Simulation summary

Q: What does r2SCAN give for BaGeAs2O8 in C2/m (-1% biaxial strain in the (001) plane)?
A: The lattice constant a is 8.025 Å, the lattice constant b is 5.271 Å, the lattice constant c is 7.858 Å, the density is 4.894 g/cm³, the shortest distance from Ge to its first shell of neighbours is 1.840 Å and the longest distance from Ge to its first shell of neighbours is 1.894 Å.

Task: estimate the LDA result for W3MoSi2C6 in P3m1, trigonal.
Answer: volume 11.6 Å³/atom

Task: estimate the MS0 result for CAS2 (CaAl2Si2O8) in P-3, trigonal.
Answer: computed band gap 5.70 eV

Task: estimate the OFR2 result for B2 rhodium aluminide.
Answer: density of states within about 0.4 eV of the Fermi level 0.343 states/eV per atom

Q: What does vdW-DF2 give for ScMoV4 in F-43m, cubic?
A: The density of states within about 0.2 eV of the Fermi level is 1.841 states/eV per atom.

Q: What does PET-OMat-S (machine-learned potential) give for BaScMg2In2 in P-3m1, trigonal?
A: The elastic constant C44 is 16.78 GPa, the Poisson's ratio (Hill average) is 0.241, the longitudinal speed of sound in a polycrystal is 3.728 km/s, the transverse speed of sound in a polycrystal is 2.178 km/s and the elastic Debye temperature is 233.1 K.

Task: estimate the HISS result for NaMoIn2F6 in Fm-3m (remark: doubtful).
Answer: hole mass (harmonic mean over directions) 8.663 m_e

Task: estimate the r2SCAN result for In3VO4 in Imm2, orthorhombic.
Answer: computed smallest direct gap 1.306 eV

Task: estimate the rVV10+SOC result for Heusler MnPd2In.
Answer: net moment 1.03 μB/atom

Task: estimate the rVV10 result for 4Hb-TaS2 in P63/mmc (remark: without LO-TO splitting).
Answer: top optical phonon 376 cm-1
Experimentally, TaS2 (2H, P63/mmc) has a highest zone-centre phonon of 400 cm⁻¹ (Raman spectroscopy).

Q: What does r2SCAN give for GeSi3 in Pmma, orthorhombic (uniaxially strained by -1% along [100])?
A: The longest distance from Si to its first shell of neighbours is 2.389 Å and the mean transverse strain is 0.194 %.

Q: What does PBEsol give for BaCu2GeS4 in P3_121, trigonal (at 3 GPa) (remark: doubtful)?
A: The static permittivity is 11.2.

Q: What does PET-OMat-S+D3(BJ) (machine-learned potential) give for Ag3NbS4 in P-43m, cubic?
A: The bulk modulus is 28 GPa.

Q: What does r2SCAN give for Zr2ZnAl in Pmmm, orthorhombic?
A: The computed band gap is 0.00 eV.

Task: estimate the MACE-MPA-0 (machine-learned potential) result for Hf3Sc5In in Imm2.
Answer: volume 22.9 Å³/atom

Q: What does MS-PBEl give for La2Sc2Sn2N in I4/mmm, tetragonal?
A: The energy of formation is -1.14 eV/atom.